Q: What does TM give for CrFeIr2 in Pmmm (+1% biaxial strain in the (001) plane) (remark: doubtful)?
A: The density of states N(E) averaged over approximately E$_{F}$ ± 0.2 eV is 0.906 states/eV per atom, the average band velocity magnitude at E$_{F}$ is 3.503 10⁵ m/s, the spin polarisation of the electronic states near the Fermi level is -7.89 % and the largest on-site spin moment is 2.621 Bohr magnetons.

Q: What does DFT (LDA) give for ordered ZnSiP$_{1.5}$Sb$_{0.5}$ in C2 (same cell size and shape as Zn$_{2}$Si$_{2}$As$_{3}$Sb)?
A: The effective mass of electrons is 0.14 m₀.

Task: estimate the DFT-PBEsol result for ordered Mg$_{1.5}$Hg$_{0.5}$Ag in P4/mmm (remark: without LO-TO splitting).
Answer: highest Γ-point phonon frequency 247 1/cm

Task: estimate the HSE06+D3 result for C$_{6}$Cl$_{2}$N$_{2}$S$_{4}$ in P2$_{1}$/c.
Answer: lattice constant a 3.983 Å, b-axis lattice constant 8.104 Å, c 15.63 Å, density 1.984 g/cm3, mean nearest-neighbor separation 1.481 Å and angle β between the conventional lattice vectors a and c 96.69 degrees
Measurements on it find a = 3.85, b = 7.958, c = 15.528 Å (293 K, X-ray diffraction, on the paper's own axes).

Task: estimate the vdW-DF-C09 result for Zr3S3Se2Te in P3m1.
Answer: density of states N(E) averaged over approximately E$_{F}$ ± 0.2 eV 0.199 states/eV per atom

Task: estimate the PET-OMAD-S+D3(BJ) (machine-learned potential) result for BiSeBr in P6$_{3}$mc.
Answer: average volume per atom 28.9 A^3/atom

Q: What does HSE06+D3(BJ) give for C$_{3}$H$_{20}$N$_{4}$O$_{10}$ in Fmm2?
A: The effective mass of electrons is 0.64 m₀.

Q: What does GFN1-xTB (tight binding) give for TaMo$_{3}$S$_{7}$Se in P3m1 (remark: doubtful: it relaxed to a cell whose proportions differ from the given one's by over 8%)?
A: The average volume per atom is 17.8 A^3/atom.

Q: What does DFT-PBEsol give for VSi$_{2}$ in Fm-3m?
A: The average volume per atom is 15.4 A^3/atom.
Measurements on VSi2 (P6422) find a volume of 12.82 Å³/atom (diffraction).

Task: estimate the DFT-HSE06 result for Cs2InSb in P21/m (+1% uniaxial strain along [010]).
Answer: calculated band gap E$_{g}$ 0.78 eV

Task: estimate the HSE06+D3 result for C2H6Cl5SeTa in Cmc21 (at 1 GPa).
Answer: calculated band gap E$_{g}$ 3.24 eV

Task: estimate the DFT (LDA) result for SnMoSe$_{4}$ in Cm.
Answer: density of states N(E) averaged over approximately E$_{F}$ ± 0.2 eV 0.392 states/eV per atom